DFT results

Crystal  Symmetry  System  Method  Remark  Result  experiment
Co-Al compound CoAl3  Cmcm  -  r²SCAN  -  mass density 4.324 g cm⁻³; mean NN distance 2.519 Å; length of lattice vector a 7.364 Å; b-axis lattice constant 7.859 Å; lattice constant c 3.712 Å; avg. NN distance at the Co site (12 neighbors) 2.650 Å  -
InCdSbSe  R3m  -  revM11  -  calculated min. direct gap 4.364 eV  -
Mo-Pt-Al compound MoPt3Al2  P4/mmm  fixed MoRu3Al2 cell  r²SCAN  -  electronic density of states near the Fermi level (within about 0.2 eV) 0.528 states/eV per atom; spin polarization near EF 15.75 %; maximum local spin moment 0.384 μ_B  -
Rb2SeBr4  I4/mmm  +2% biaxial strain in the (110) plane  r²SCAN  -  volume per atom 39.4 Å³ per atom  -
Zn2GaAl3O8  R-3m  -  HSE06  -  calculated band-gap energy 5.54 eV  -
Al4Ga2N3As3  Cm  uniaxial [100] strain of -0.8%  HISS  -  volume per atom 15.7 Å³ per atom  -
TlCuSSe  I212121  -  PET-MAD-S 1.6 (machine-learned potential)  -  formation energy -0.33 eV atom⁻¹  -
2H delafossite silver aluminate  -  (11-20) plane strained biaxially by +1.5%  r²SCAN  -  E_strain 6.533 meV/atom; average of the two in-plane principal stresses (tension taken as positive) 6.148 GPa  -
Sr3SiO  Imma  -  HSE06  -  volume per atom 25.6 Å³ per atom  Sr3SiO (Pnma): volume = 25.54 Å³/atom (diffraction)
sodium nitrite (NaNO2)  Amm2  -  vdW-DF3-opt2  -  calculated min. direct gap 1.360 eV  NaNO2 (Imm2): optical gap = 3.14 eV (293.15 K, optical absorption edge)
La6AsP3Se2  C2  (100) plane strained biaxially by +1.6%  r²SCAN  -  first-shell La bond distance (max.) 3.154 Å; lattice strain Δd/d0 of the (100) planes -1.442 %  -
Mg-Y-Al-Pb compound MgYAlPb2  P3m1  -  PET-OMat-S (machine-learned potential)  without LO-TO splitting  highest-frequency Γ mode without LO–TO splitting 215 1/cm  -
ordered TiSi0.75Ge0.25  C2/m  -  OFR2  doubtful: it includes the strain energy of another functional's geometry  formation energy -0.50 eV atom⁻¹  -
ordered In0.4Al0.6N  R3m  (0001) plane strained biaxially by +2%  r²SCAN  -  εs 10.2  -
Bi3S3O2  I4/mmm  +0.8% biaxial strain in the (001) plane  r2SCAN+D3(BJ)  -  length of lattice vector a 3.965 Å; lattice constant c 42.17 Å; mass density 7.566 g cm⁻³; mean NN distance 2.407 Å; shortest Bi–neighbor distance in the first coordination shell 2.343 Å; first-shell Bi bond distance (max.) 2.824 Å  unstrained Bi3S3O2 (I4/mmm): a = 3.967, c = 41.285 Å (diffraction)
TaAlSi (tantalum aluminum silicide)  P3212  -  HISS  -  electronic density of states near the Fermi level (within about 0.2 eV) 0.309 states/eV per atom  -